[MACE-MPA-0 (machine-learned potential)] Ni₂PdSn (No. 216): volume per atom = 14.3 Å3/atom
[MACE-MPA-0 (machine-learned potential)] AlBN₂ (No. 160): volume per atom = 8.3 Å3/atom
[SevenNet-0 (machine-learned potential)] α-O₄Sr₂V: volume per atom = 13.7 Å3/atom; vs lab value: volume = 13.22 Å³/atom (diffraction)
[MACE-MPA-0 (machine-learned potential)] ZrHfCu2 (Pmma), at 4 GPa: volume per atom = 16.9 Å3/atom
[DFT (PBEsol)] wurtzite InP: volume per atom = 25.3 Å3/atom; vs lab value: InP (F-43m): volume = 25.03 Å³/atom (diffraction)
[r2SCAN meta-GGA] Zr3Ge3N8 (R3): volume per atom = 12.8 Å3/atom
[DFT-LDA] BaKNbO₆Zr (No. 216), +0.8% biaxial strain in the (001) plane: volume per atom = 13.6 Å3/atom
[SevenNet-0+D3(BJ) (machine-learned potential)] AgLiO (No. 15), at 2.5 GPa: volume per atom = 12.5 Å3/atom
[DFT (PBEsol)] AlN₄Ti₃ (No. 221): volume per atom = 9.1 Å3/atom
[SevenNet-0 (machine-learned potential)] TaMoCo6 (P4/mmm): volume per atom = 11.9 Å3/atom
[r2SCAN meta-GGA] ordered Ta₀.₅Nb₀.₅C (No. 187): volume per atom = 13.0 Å3/atom
[DFT (PBEsol)] HTaV (No. 8): volume per atom = 11.1 Å3/atom
[DFT (PBEsol)] Al₃Cu₂ (No. 71), +1.6% uniaxial strain along [100]: volume per atom = 13.9 Å3/atom
[rVV10] Pd2TeSeS2 (P21), at 4 GPa: volume per atom = 20.0 Å3/atom
[rev-vdW-DF2] GeSb2S2Te2 (R3m): volume per atom = 26.4 Å3/atom
[DFT (PBE)] Ge₂Ta (No. 180), -4.5% biaxial strain in the (10-10) plane: volume per atom = 15.4 Å3/atom; vs lab value: unstrained Ge2Ta (P6222): volume = 15.79 Å³/atom (diffraction)